First-principles data

PET-OMat-S (machine-learned potential) gives RbMg4ScAs4 (P2/m) (+1% biaxial strain in the (001) plane) a cell volume per atom of 25 Å^3/atom.
In the lab, AlNi (Pm-3m) shows a volume of 11.96 Å³/atom (diffraction). r²SCAN gives B2 AlNi (Pm-3m) a cell volume per atom of 12 Å^3/atom.
r²SCAN gives Sr3HfMn2O9 (P4mm) (-0.75% biaxial strain in the (001) plane) a cell volume per atom of 12 Å^3/atom.
MACE-MPA-0 (machine-learned potential) gives Lu2TaNbO8 (P2) (-1.2% biaxial strain in the (010) plane) a cell volume per atom of 12 Å^3/atom.